Simulation summary

DFT (PBE) gives MnCoPd (P3m1, no. 156) (remark: doubtful) a spin polarization around the Fermi energy of -19.58 %.

Experimentally, Fe3Se4 (C2/m) has a saturation moment per atom of 0.09857 μB (experimental value quoted from Adachi 1961). r2SCAN+rVV10 gives Fe3Se4 (C2/m, no. 12) (FM ordering) a net magnetization of 0.61 μB/atom.

When unstrained Bi8Te9 (R-3m) is measured, a = 4.41, c = 103 Å. r2SCAN+D3(BJ) gives Bi8Te9 (R-3m) (+2% biaxial strain in the (0001) plane) a unit-cell parameter a of 4.501 Å, a c-axis length of 103.2 Å, a mass per unit volume of 7.762 g/cm³, a nearest-neighbor distance averaged over all atoms of 3.113 Å, a minimum first-shell distance around Te of 3.079 Å and a longest center-to-vertex distance in the Te coordination polyhedron of 3.283 Å.

DFT (r2SCAN) gives CoZrP2 (P4/nmm) a lowest optical phonon frequency at Γ (imaginary shown as negative) of 94.23 cm⁻¹.

DFT (PBEsol) predicts that GaAlInP3 (P3m1, no. 156) (P3m1 atomic arrangement with 50% mixed pairs) has a mass per unit volume of 3.852 g/cm³, a nearest-neighbor distance averaged over all atoms of 2.389 Å, a unit-cell parameter a of 7.916 Å and a c-axis length of 9.673 Å.

DFT (PBEsol) predicts that TiSiC2 (R3m, no. 160) (+2% (0001) biaxial strain) (remark: without LO-TO splitting) has a highest optical phonon frequency at Γ of 739 cm⁻¹.

DFT (PBEsol) predicts that RuNi3Ge2Si2 (Pm, no. 6) (-3% (001) biaxial strain) has a calculated energy gap of 0.00 eV.

PET-OMat-S (machine-learned potential) gives KOs2S6 (Fd-3m, no. 227) (remark: without LO-TO splitting) a highest optical phonon frequency at Γ of 439 cm⁻¹.